* α-Sr2VO4, (001) face, 6.3 Å slab: DFT-HSE06 calculated bandgap 0.0 eV [experiment: Sr2VO4 (I4/mmm): band gap = 0.2 eV (film, optical conductivity)]